Computed values

| Crystal | Symmetry | Case | Method | Remark | Result | experiment |
|---|---|---|---|---|---|---|
| C1 Cl1 O2 Pb1 | C2/m, monoclinic | phosphorus-on-carbon substitution, 1-in-8 replacement | optB86b-vdW | doubtful: the cell's symmetry or starting geometry may have kept it from a lower structure | calculated widest band gap in the vicinity of the Fermi level 2.033 eV; calculated energy gap between occupied and unoccupied states 0.536 eV | - |
| cadmium mercury zinc selenide (CdHg2Zn3Se6) | Pmm2, orthorhombic | neutral antisite cadmium on the mercury sublattice (site 1 of 2), periodic cell with 24 atoms | MS-B86bl | - | calculated widest band gap in the vicinity of the Fermi level 0.592 eV; calculated energy gap between occupied and unoccupied states 0.592 eV | - |
| sodium iron oxide (NaFeO2) | Pc, monoclinic | cobalt-on-iron substitution, 1-in-8 replacement | PBEsol | doubtful: it relaxed to a cell whose proportions differ from the given one's by over 8% | calculated widest band gap in the vicinity of the Fermi level 0.810 eV; calculated energy gap between occupied and unoccupied states 0.000 eV | - |
| In1 Si1 Te3 | - | neutral vacancy on the tellurium sublattice in a sheet, periodic cell with 30 atoms | HSE06 | doubtful: the step to a band edge, which was taken from another method's bands, may not hold here | calculated widest band gap in the vicinity of the Fermi level 1.474 eV; calculated energy gap between occupied and unoccupied states 1.474 eV | - |
| H6NC2OCl | P21/m, monoclinic | phosphorus-on-carbon substitution (next to 3 H), 1-in-8 replacement | HSEsol | - | calculated widest band gap in the vicinity of the Fermi level 3.159 eV; calculated energy gap between occupied and unoccupied states 2.027 eV; total magnetic moment per cell 1 μ_B; max. atomic spin moment m_s 0.235 μ_B | - |
| chalcopyrite CdGeP2 | I-42d, tetragonal | palladium-on-germanium substitution, 10% Pd doping | r2SCAN | - | calculated widest band gap in the vicinity of the Fermi level 0.690 eV; calculated energy gap between occupied and unoccupied states 0.000 eV | undoped CdGeP2 (I-42d): band gap = 1.8 eV (0 K) |
| ordered Mg0.5Hg0.5Se0.5Te0.5 | Pmm2, orthorhombic | phosphorus-on-tellurium substitution, 1-in-8 replacement | HSE06 | - | calculated widest band gap in the vicinity of the Fermi level 1.126 eV; calculated energy gap between occupied and unoccupied states 0.000 eV | - |
| ordered InP0.5As0.5 | Pmn21, orthorhombic | - | HSE06 | - | calculated widest band gap in the vicinity of the Fermi level 0.729 eV; calculated energy gap between occupied and unoccupied states 0.729 eV | - |
| rutile SnO2 | - | germanium-on-oxygen substitution, 1-in-16 replacement | HSE06 | - | calculated widest band gap in the vicinity of the Fermi level 1.738 eV; calculated energy gap between occupied and unoccupied states 0.722 eV | SnO2 (P42/mnm): band gap = 3.5 eV (n-type electrode) |
| spinel Ni2GeO4 | - | phosphorus-on-oxygen substitution, 1-in-32 replacement | HSE06 | - | calculated widest band gap in the vicinity of the Fermi level 1.155 eV; calculated energy gap between occupied and unoccupied states 0.595 eV; total magnetic moment per cell 31 μ_B; max. atomic spin moment m_s 1.719 μ_B | - |
| Ni2 O6 Sb1 Sc1 | R3, rhombohedral | - | DD-RSH-CAM | - | calculated widest band gap in the vicinity of the Fermi level 5.271 eV; calculated energy gap between occupied and unoccupied states 5.271 eV; max. atomic spin moment m_s 1.811 μ_B | ordered moment = 1.72 μB (for Ni, 4 K, neutron powder diffraction) |
| ordered Sc0.5Al0.5N | Pmc21, orthorhombic | - | HSE06 | - | calculated widest band gap in the vicinity of the Fermi level 2.775 eV; calculated energy gap between occupied and unoccupied states 2.775 eV | - |
| H6CdI2C2N2O2 | P-1, triclinic | neutral argon interstitial, periodic cell with 30 atoms | LDA | - | calculated widest band gap in the vicinity of the Fermi level 2.858 eV; calculated energy gap between occupied and unoccupied states 2.858 eV | - |
| tin titanium oxide (Sn2TiO4) | P42/mbc, tetragonal | gallium-on-tin substitution, 1-in-8 replacement | DD-r²SCANH | - | calculated widest band gap in the vicinity of the Fermi level 1.671 eV; calculated energy gap between occupied and unoccupied states 1.671 eV; total magnetic moment per cell 1 μ_B; max. atomic spin moment m_s 0.155 μ_B | undoped Sn2TiO4 (P42/mbc): band gap = 1.5 eV (powder, surface photovoltage spectroscopy) |
| TiAuAl intermetallic | F-43m, cubic | tantalum-on-titanium substitution, 1-in-8 replacement | optB88-vdW | - | calculated widest band gap in the vicinity of the Fermi level 0.715 eV; calculated energy gap between occupied and unoccupied states 0.000 eV | - |
| Bi2 O1 S2 | Cmc21, orthorhombic | lead-on-bismuth substitution (3-fold site), 1-in-12 replacement | HSE06 | - | calculated widest band gap in the vicinity of the Fermi level 1.944 eV; calculated energy gap between occupied and unoccupied states 0.000 eV | undoped Bi2 O1 S2 (tetragonal layered, CeOBiS2 type, P4/nmm): band gap = 0.99 eV (powder, diffuse reflectance) |